DFT results

Within DFT (PBEsol), Ti2TaSn in P4_2/mmc, tetragonal is found to have a computed band gap of 0.00 eV. Within B3LYP, corundum-type Mg4Ta2O9 (ε_biax = +0.75% in the (0001) plane) is found to have a computed band gap of 6.18 eV. As measured, SrCuO2 (Cmcm) has an optical gap of 1.42 eV (roughly, for light polarised along the Cu–O chains, at 300 K, by optical absorption and photoreflectance, on a single crystal). Within WC, orthorhombic SrCuO2 (5 GPa) is found to have a computed band gap of 0.00 eV. Within r2SCAN meta-GGA, PbCd2ZnSe4 in P1, triclinic (Cm chemical order, 54% hetero-pairs) is found to have a computed band gap of 1.32 eV.